* triclinic YAs2P3 (space group P-1, #2): r2SCAN magnetic moment per atom 0.00 μ_B/atom
* rhombohedral EuAg4Sb2 (europium silver antimonide) (space group R-3m, #166): r2SCAN magnetic moment per atom 0.99 μ_B/atom [expt.: saturation moment per atom 0.9857 μB (trigonal CaCu4P2-type, single crystal, in a saturating field, 2 K, VSM magnetisation)]